DFT results

Within PET-OMat-S (machine-learned potential), AlB2-type HfB2 (-3% strain applied along the [0001] axis) (remark: without LO-TO splitting) is found to have a highest Γ-point phonon frequency of 762 cm⁻¹.

Within DFT-PBE, ordered Ga0.75Al0.25N (space group No. 156) (under uniaxial strain of +2% in the [0001] direction, other dimensions fixed) (remark: without LO-TO splitting) is found to have a highest Γ-point phonon frequency of 714 cm⁻¹.

ZnCuZr6 (space group No. 200) was studied in SevenNet-0 (machine-learned potential) (remark: without LO-TO splitting), where its highest Γ-point phonon frequency equals 183 cm⁻¹.

Within MACE-MPA-0 (machine-learned potential), TiNb3O8 (space group No. 10) (remark: without LO-TO splitting) is found to have a highest Γ-point phonon frequency of 553 cm⁻¹.

Within DFT-PBEsol, ZnPdMg2 (space group No. 123) (-3% strain applied along the [110] axis) (remark: without LO-TO splitting) is found to have a highest Γ-point phonon frequency of 284 cm⁻¹.

Zn2MgO3 (space group No. 164) (at a pressure of 3 GPa) was studied in PBE+D4 (remark: without LO-TO splitting), where its highest Γ-point phonon frequency equals 567 cm⁻¹.

TaBiSr2O6 (space group No. 25) was studied in revPBE (remark: without LO-TO splitting), where its highest Γ-point phonon frequency equals 758 cm⁻¹.

Within PET-OMat-S (machine-learned potential), B2 AlNi (space group No. 221) ((111) in-plane biaxial strain of -0.8%) (remark: without LO-TO splitting) is found to have a highest Γ-point phonon frequency of 306 cm⁻¹.

When unstrained Ga2ZnSe4 (I-4) is measured, the highest zone-centre phonon is 259 cm⁻¹ (room-temperature Raman). defect chalcopyrite Ga2ZnSe4 ((001) biaxial strain, ε∥ = +3%, ε⊥ = 0) was studied in DFT-PBE (remark: without LO-TO splitting), where its highest Γ-point phonon frequency equals 228 cm⁻¹.

Within GFN1-xTB (tight binding), In2Ga3AlN6 (space group Cm) (remark: without LO-TO splitting) is found to have a highest Γ-point phonon frequency of 506 cm⁻¹.

Within PET-MAD-S 1.6 (machine-learned potential), AgLi2Sb (space group No. 63) ((001) in-plane biaxial strain of +2.4%) (remark: without LO-TO splitting) is found to have a highest Γ-point phonon frequency of 315 cm⁻¹.

ordered RuGe0.5Si0.5 (space group No. 4) (+0.75% strain applied along the [010] axis) was studied in PET-OMat-S (machine-learned potential) (remark: without LO-TO splitting), where its highest Γ-point phonon frequency equals 408 cm⁻¹.

Experimentally, Ge0.25Si0.75 (diamond-type random alloy, Fd-3m) has a highest zone-centre phonon of 502 cm⁻¹ (film, 300 K, Raman scattering). Within DFT-PBEsol, ordered Ge0.25Si0.75 (space group No. 156) (at a pressure of 1 GPa) (remark: without LO-TO splitting) is found to have a highest Γ-point phonon frequency of 496 cm⁻¹.

Within GFN1-xTB (tight binding), ordered In0.4Ga0.6N (space group No. 160) (remark: without LO-TO splitting) is found to have a highest Γ-point phonon frequency of 502 cm⁻¹.

Within DFT (LDA), In2Te5 (space group No. 87) (remark: without LO-TO splitting) is found to have a highest Γ-point phonon frequency of 192 cm⁻¹.

As measured, ZrBaO3 (cubic perovskite, Pm-3m) at ambient pressure has a highest zone-centre phonon of 516 cm⁻¹ (single crystal, infrared reflectivity with Kramers-Kronig analysis). Within rigid-ion Morse (force field), cubic ZrBaO3 (space group No. 221) (at a pressure of 9 GPa) (remark: without LO-TO splitting) is found to have a highest Γ-point phonon frequency of 905 cm⁻¹.

InSc2YN4 (space group No. 10) was studied in MACE-MPA-0 (machine-learned potential) (remark: without LO-TO splitting), where its highest Γ-point phonon frequency equals 583 cm⁻¹.

Ta3SbO10 (space group No. 99) was studied in PET-OMat-S (machine-learned potential) (remark: without LO-TO splitting), where its highest Γ-point phonon frequency equals 1004 cm⁻¹.

Within MACE-MPA-0 (machine-learned potential), stannite HgCu2SiTe4 (space group No. 121) ((001) biaxial strain, ε∥ = -3.6%, ε⊥ = 0) (remark: without LO-TO splitting) is found to have a highest Γ-point phonon frequency of 359 cm⁻¹.

Dion–Jacobson Nb3Ca2CsO10 (space group No. 123) was studied in DFT-r2SCAN (remark: without LO-TO splitting), where its highest Γ-point phonon frequency equals 937 cm⁻¹.

alpha-alane (AlH3) (under uniaxial strain of +2% in the [0001] direction, other dimensions fixed) was studied in DFT-r2SCAN (remark: without LO-TO splitting), where its highest Γ-point phonon frequency equals 2037 cm⁻¹.

Within EAM (force field), PtCu2Au (space group No. 216) (remark: without LO-TO splitting) is found to have a highest Γ-point phonon frequency of 195 cm⁻¹.

Ti3Sr2BaO9 (space group No. 164) ((0001) in-plane biaxial strain of +2.25%) was studied in DFT-PBEsol (remark: without LO-TO splitting), where its highest Γ-point phonon frequency equals 752 cm⁻¹.

Within DFT-PBEsol, ordered Sn1.5Ge1.5N4 (space group No. 44) (remark: without LO-TO splitting) is found to have a highest Γ-point phonon frequency of 812 cm⁻¹.

Within DFT (LDA), PbScPBr2 (space group No. 187) (at a pressure of 1.5 GPa) (remark: without LO-TO splitting) is found to have a highest Γ-point phonon frequency of 426 cm⁻¹.

CdHgSe2 (space group P3m1) was studied in PBE+D3 (remark: without LO-TO splitting), where its highest Γ-point phonon frequency equals 181 cm⁻¹.

ordered Si0.5Sn0.5 (space group No. 51) ((001) biaxial strain, ε∥ = +1.5%, ε⊥ = 0) was studied in PET-MAD-S 1.6 (machine-learned potential) (remark: without LO-TO splitting), where its highest Γ-point phonon frequency equals 406 cm⁻¹.

ZnCdSSe (space group No. 156) (-1.6% strain applied along the [0001] axis) was studied in PET-OMat-S (machine-learned potential) (remark: without LO-TO splitting), where its highest Γ-point phonon frequency equals 268 cm⁻¹.

Within SevenNet-0 (machine-learned potential), Zr3Sn (space group Fm-3m) (+4.5% uniaxial strain along [111], other dimensions held) (remark: without LO-TO splitting) is found to have a highest Γ-point phonon frequency of 139 cm⁻¹.

Within PET-OMat-S (machine-learned potential), Ir3Ru4 (space group No. 166) (remark: without LO-TO splitting) is found to have a highest Γ-point phonon frequency of 231 cm⁻¹.

ordered PdGe0.25Si0.75 (space group No. 6) was studied in PET-OMat-S (machine-learned potential) (remark: without LO-TO splitting), where its highest Γ-point phonon frequency equals 352 cm⁻¹.

Within PBEsol+D3(BJ)+SOC, Al4TeSeS2 (space group No. 156) (remark: without LO-TO splitting) is found to have a highest Γ-point phonon frequency of 469 cm⁻¹.